DFT results

Q: What does r²SCAN+rVV10 give for Cl6 K1 Ti3 (C2/m)?
A: The V/N is 23.3 Å³ per atom.

Q: What does r²SCAN+U+rVV10 give for Mn(AsF6)F2 (Imm2)?
A: The V/N is 12.1 Å³ per atom.

Q: What does r²SCAN give for Gd1 Pd2 Si1 (Pnma)?
A: The V/N is 17.8 Å³ per atom.

Task: estimate the r²SCAN result for K15 Pb2 (I4/mmm).
Answer: V/N 66.4 Å³ per atom

Q: What does r²SCAN+U give for NaCoZr2F11 (C2/m)?
A: The V/N is 14.3 Å³ per atom.
Experimentally, it has a volume of 13.98 Å³/atom (293 K, diffraction).

Q: What does r²SCAN give for As2 Ge1 K2 (Ibam)?
A: The V/N is 30.9 Å³ per atom.
In the lab, it shows a volume of 30.58 Å³/atom (diffraction).

Task: estimate the r²SCAN+rVV10 result for Al4 Te9 Tl2 (P-1).
Answer: V/N 31.9 Å³ per atom

Q: What does r²SCAN give for Os1 Re3 Sc1 Si2 (Amm2)?
A: The V/N is 15.4 Å³ per atom.

Q: What does r²SCAN+rVV10 give for Cs6 I3 P1 (R-3c)?
A: The V/N is 52.7 Å³ per atom.

Q: What does r²SCAN give for Cd3 K2 Pb1 Sb4 (Cm)?
A: The V/N is 34.1 Å³ per atom.

Q: What does HSE06 give for Mg2 N2 Zn1 (R-3m)?
A: The V/N is 13.8 Å³ per atom.

Task: estimate the r²SCAN+U result for Fe7 O9 (C2/m).
Answer: V/N 10.0 Å³ per atom

Q: What does PBE give for Au1 Ba1 Se3 Sm1 (Cmcm)?
A: The V/N is 27.9 Å³ per atom.

Task: estimate the PBE result for K2PtP2 (Cmcm).
Answer: V/N 28.7 Å³ per atom

Task: estimate the PBE result for Ag2 Te1 (P2₁/c).
Answer: V/N 26.1 Å³ per atom
Experimentally, Ag2 Te1 (P21/c) has a volume of 22.61 Å³/atom (diffraction).

Q: What does r²SCAN give for Li4CuTeO6 (C2/m)?
A: The V/N is 9.2 Å³ per atom.